Calculated properties

Calculations on Cu1 Ti1 Zr1(100) surface [P4/nmm] (7.6 Å film) with HISS yield a calculated band gap of 0.00 eV.

With SevenNet-l3i5 (machine-learned potential), we obtain for Ru4 Sc1 Sn6(001) surface [I4̄2m] (14.6 Å film) a surface formation energy of 1.00 J/m².

With DFT (r2SCAN), we obtain for the (110) surface of MoPt8 [I4/mmm] (11.8 Å film) an average nearest-neighbor distance of 2.685 Å, a separation of the film's two opposite outermost atomic planes of 9.775 Å and a closest atom–atom distance of 2.641 Å.

With DFT (r2SCAN), we obtain for a neutral Pd-on-W antisite in MgWPd6 [P4/mmm] (32-atom cell, from the pure elements) a defect formation enthalpy ΔH_f of -0.14 eV.

Calculations on a neutral missing arsenic atom (3-fold site) in As3 Se2 [R3̄m] (35-atom cell, As-rich) with DFT (LDA) (remark: doubtful: it relaxed to a cell whose proportions differ from the given one's by over 8%) yield a defect formation enthalpy ΔH_f of 1.00 eV.

Calculations on Pd1 Pt4 Ti5(110) surface [P4/mmm] (5.9 Å film) with EAM (force field) yield a surface formation energy of 1.69 J/m².

With DFT-PBEsol, we obtain for Ga1 In3 P3 Sb1 [Amm2] a ΔE_f of -0.18 eV/atom.

Calculations on neutral interstitial iridium in Ba1 Ca1 Ir2 N2 [P4̄m2] (24-atom cell, from the pure elements) with BLYP (remark: doubtful: it includes the strain energy of another functional's geometry) yield a defect formation enthalpy ΔH_f of 4.14 eV.

Calculations on a neutral missing cobalt atom in shandite Co₃Sn₂Se₂ (28-atom cell) with DFT (r2SCAN) (remark: doubtful) yield a net spin magnetic moment per cell of 13.31 μB.

With vdW-DF-cx, we obtain for K2 O3 Pb1 [Cmc2₁] a calculated largest spacing between adjacent energy levels near the Fermi level of 1.551 eV and a calculated energy gap between occupied and unoccupied states of 1.551 eV.

Calculations on Cu2 In1 Rh1(100) surface [I4̄m2] (5.8 Å film) with hybrid DFT (HSE06) yield a calculated band gap of 0.00 eV.

Calculations on Ga1 Pd1 Ru1 Zr1(100) surface [I4̄m2] (6.3 Å film) with r²SCAN+D3(BJ)-ATM yield a density of states within about 0.2 eV of the Fermi energy of 0.744 states/eV per atom.

With DFT-PBEsol, we obtain for Au2 In1 [I4/mcm] a V/N of 20.4 Å³/atom.

With WC, we obtain for Al3 Pd4 Ti1(112̄0) surface [R3̄m] (10.9 Å film) a density of states within about 0.2 eV of the Fermi energy of 0.606 states/eV per atom.

With DFT (LDA), we obtain for Nb substituting for In in Pd3In [Pm-3m] (1 in 8) (remark: doubtful: it includes the strain energy of another functional's geometry) a substitution energy of -1.06 eV.

Calculations on Cu5 Ni4 [I4/mmm] with DFT (r2SCAN) yield a density of states within about 0.4 eV of the Fermi energy of 0.767 states/eV per atom, an electron spin polarization in an energy window around E_F of -51.72 % and a maximum local spin moment of 0.515 μB.

Calculations on Ag4 Al1 Ca2 Zn3 [C222] with DFT (r2SCAN) yield an a-axis length of 5.911 Å, a lattice parameter b of 5.937 Å and a length of lattice vector c of 11.53 Å.

With BEEF-vdW, we obtain for As1 Hg1 Sb1 Sr2(010) surface [Cmc2₁] (16.7 Å film) an ionization potential (IP) of 3.02 eV.

Calculations on Bi substituting for Te (site 4 of 4) in HfSnS2Te2 [P3m1] (1 in 12) with HSE06+D3(BJ) (remark: doubtful: it includes the strain energy of another functional's geometry) yield a substitution energy of 1.71 eV.

Calculations on a titanium atom occupying a hafnium lattice site in scheelite HfGeO₄ (1 in 4) with GW (G0W0 from PBEsol) yield a calculated largest spacing between adjacent energy levels near the Fermi level of 4.668 eV and a calculated energy gap between occupied and unoccupied states of 4.668 eV.

Calculations on In substituting for Sn (next to 3 S) in Sn2SSe [R3m] (1 in 14) with vdW-DF-cx yield a calculated largest spacing between adjacent energy levels near the Fermi level of 0.245 eV and a calculated energy gap between occupied and unoccupied states of 0.000 eV.

Calculations on Ti substituting for V in zircon-type ScVO4 [I41/amd] (1 in 8) with hybrid DFT (HSE06) yield a calculated largest spacing between adjacent energy levels near the Fermi level of 3.542 eV, a calculated energy gap between occupied and unoccupied states of 0.714 eV, a net spin magnetic moment per cell of 1 μB and a maximum local spin moment of 0.225 μB. As measured, undoped ScVO4 (I41/amd) has an optical gap of 3.49 eV (77 K, lowest band of the luminescence excitation spectrum).

Calculations on a neutral missing strontium atom (site 2 of 2) in Au1 P5 Sr8 [I4̄] (28-atom cell, from the pure elements) with r²SCAN+D3(BJ) yield a defect formation enthalpy ΔH_f of 3.91 eV.

With DFT (r2SCAN), we obtain for La8N2P4BiSb [Amm2] a density of states within about 0.4 eV of the Fermi energy of 0.177 states/eV per atom.